Calculated properties

[HSEsol] Ta5V2C7 [R-3m], nitrogen replacing carbon (site 3 of 4), 14.3% N: average DOS within approximately ±0.4 eV of the Fermi level = 0.326 states/eV per atom
[rev-vdW-DF2] 2H-molybdenum ditelluride, calcium replacing molybdenum, 1 in 8: a-axis lattice constant = 3.564 Å, c-axis lattice parameter = 14.28 Å, average distance from the dopant site to its 6 nearest neighbors = 2.971 Å, relative variation of the volume per atom = 3.316 %
[HSE] Pb2AlTaO6 [R-3], silicon replacing aluminum, 1 in 4: computed largest eigenvalue gap in the neighborhood of the Fermi level = 3.728 eV, computed HOMO-LUMO gap = 0.000 eV
[SevenNet-0 (machine-learned potential)] anti-K2NiF4-type K4OBr2: atomic volume = 33.0 A^3/atom [observed: volume = 31.25 Å³/atom (diffraction)]
[HSE] SrCoGe2 [R-3m], (11-20)-oriented surface, 8.0 Å film (remark: doubtful): maximum local spin moment = 1.903 Bohr magnetons
[mBEEF] Nb7B6S [P-1], close pair: average DOS within approximately ±0.4 eV of the Fermi level = 0.358 states/eV per atom
[revTPSS] Ga5Al3N4P4 [R3m], neutral oxygen in an interstitial position, 48-atom cell, from the pure elements (remark: doubtful: it includes the strain energy of another functional's geometry): formation energy E_f = -2.09 eV
[GGA-PBEsol] RbScF2Cl2 [P4/mmm], neutral rubidium monovacancy, 24-atom cell, from the pure elements: formation energy E_f = 5.40 eV
[PET-OMat-S+D3(BJ) (machine-learned potential)] RbAgS3 [C2/c]: atomic volume = 25.6 A^3/atom
[HSEsol] Al3C [R-3m], gallium replacing aluminum (12-fold site), 1 in 21: average DOS within approximately ±0.4 eV of the Fermi level = 0.210 states/eV per atom
[WC] Co2GaGe2 [P-3m1], (0001) surface, 18.9 Å film (remark: doubtful: it includes the strain energy of another functional's geometry): surface formation energy = 1.24 J/m²
[r²SCAN] PdWP2 [P63/mmc], carbon replacing phosphorus, 1 in 16: a-axis lattice constant = 3.389 Å, c-axis lattice parameter = 11.94 Å, average distance from the dopant site to its 6 nearest neighbors = 2.359 Å, relative variation of the volume per atom = -1.793 %
[GGA-PBEsol] VRh [Cmmm], (100)-oriented surface, 14.4 Å film: surface formation energy = 3.23 J/m²
[MS-B86bl] Hf3ZrP4 [P3m1], neutral zirconium monovacancy, 32-atom cell, from the pure elements (remark: doubtful: it includes the strain energy of another functional's geometry): formation energy E_f = 3.86 eV
[HSE] La2Al2Ge [Cmcm], (100)-oriented surface, 4.1 Å film (remark: doubtful: the cells may differ in a second way, such as a distortion that only some of them made, so their differences needn't come from the stated change): work function = 3.07 eV
[HSE] Ga4N3P [I-42m]: computed largest eigenvalue gap in the neighborhood of the Fermi level = 1.768 eV, computed HOMO-LUMO gap = 1.768 eV